Y8CoIn3 (space group P63mc) by r2SCAN -> magnetic moment 0.00 μ_B/atom
LuBiRu2O7 (space group Imma) by r2SCAN -> magnetic moment 0.00 μ_B/atom
double perovskite Ba2ZnReO6 by r2SCAN -> magnetic moment 0.10 μ_B/atom [measured: net moment = 0.024 μB/atom (roughly, the net moment of a canted ferromagnet, at 2 K, by SQUID magnetometry, on a polycrystal)]
spinel Mn2FeO4 (space group I4_1/amd) by r2SCAN+U -> magnetic moment 0.57 μ_B/atom [measured: Mn2FeO4 (spinel): saturation moment per atom = 0.221 μB]
GdCu2InO4 (space group P-3m1) by r2SCAN -> magnetic moment 0.00 μ_B/atom
K2FeCl2F2 (space group C2/m) by r2SCAN+U -> magnetic moment 0.57 μ_B/atom
Ti2VSb (space group P4_2/mmc) by r2SCAN -> magnetic moment 0.00 μ_B/atom
UIr2 (space group Fd-3m) by r2SCAN -> magnetic moment 0.69 μ_B/atom
CoSbAsO6 (space group P-31c) by r2SCAN+U -> magnetic moment 0.00 μ_B/atom
C14H18N2Ni2O14 (space group P-1) by r2SCAN+U+rVV10 -> magnetic moment 0.00 μ_B/atom
Ca2MnSb2 (space group Cmc21) by r2SCAN+rVV10 -> magnetic moment 0.00 μ_B/atom
Co2(CO3)Cl2 (space group P21/m) by r2SCAN+U+rVV10 -> magnetic moment 0.00 μ_B/atom
Fe2CoPdPt4 (space group P4mm) by r2SCAN -> magnetic moment 1.27 μ_B/atom
RbPdScCl6 (space group P312) by r2SCAN+rVV10 -> magnetic moment 0.22 μ_B/atom
VMn3Ir4 (space group Pmmm) by r2SCAN -> magnetic moment 0.00 μ_B/atom
Rb4ScNp3S8 (space group R-3m) by r2SCAN+rVV10 -> magnetic moment 0.75 μ_B/atom
Sc4TiCu5 (space group P4/mmm) by r2SCAN -> magnetic moment 0.12 μ_B/atom
Rb2PaI4Br2 (space group C2/m) by r2SCAN+rVV10 -> magnetic moment 0.00 μ_B/atom
Ni3Pt (space group Pmmn) by r2SCAN -> magnetic moment 0.70 μ_B/atom [measured: Ni0.75Pt0.25 (alloy): saturation moment per atom = 0.44 μB]
NbFeSi (space group Cmcm) by r2SCAN -> magnetic moment 0.00 μ_B/atom
Sc3Se2 (space group R-3m) by r2SCAN -> magnetic moment 0.16 μ_B/atom
VCo3Zn2 (space group Cmmm) by r2SCAN -> magnetic moment 0.00 μ_B/atom
CsPuSnTe3 (space group P21/m) by r2SCAN+rVV10 -> magnetic moment 0.83 μ_B/atom
ZrNi4 (space group C2/m) by r2SCAN -> magnetic moment 0.13 μ_B/atom
CoRh2Se6 (space group C2/m) by r2SCAN -> magnetic moment 0.00 μ_B/atom
Ni8Zn2In (space group C2/m) by r2SCAN -> magnetic moment 0.23 μ_B/atom
AuIrF6 (space group P-1) by r2SCAN -> magnetic moment 0.25 μ_B/atom
HfTi6Mn2 (space group C2/m) by r2SCAN -> magnetic moment 0.00 μ_B/atom
LaCuMgFeO6 (space group Pc) by r2SCAN+U -> magnetic moment 0.00 μ_B/atom
NbVS4 (space group Pm) by r2SCAN+rVV10 -> magnetic moment 0.00 μ_B/atom
Zr4TiGa3 (space group Pmm2) by r2SCAN -> magnetic moment 0.00 μ_B/atom
UCuSn (space group P63/mmc) by r2SCAN -> magnetic moment 0.00 μ_B/atom